DFT results

[r2SCAN+U] BaNi3O6 (No. 63): calculated band gap = 1.08 eV
[r2SCAN] U2SbN2 (No. 139): calculated band gap = 0.00 eV
[HSE06] Ac2MgTiO6 (No. 148): calculated band gap = 4.91 eV
[HSE06] tetragonal NaNbO3 (No. 127): calculated band gap = 3.01 eV; vs measured: NaNbO3 (Pbcm): band gap 3.78 eV (295 K, spectroscopic ellipsometry)
[HSE06] Sr2Ir2Sn (No. 15): calculated band gap = 0.00 eV
[PBE] antifluorite Na2Se: calculated band gap = 2.01 eV
[HSE06] Ruddlesden-Popper Ba2SnO4 (I4/mmm): calculated band gap = 4.38 eV
[DD-r2SCANH with spin-orbit coupling] chalcopyrite MgSiAs2: calculated band gap = 1.95 eV; vs measured: optical gap 1.83 eV (at an unstated temperature)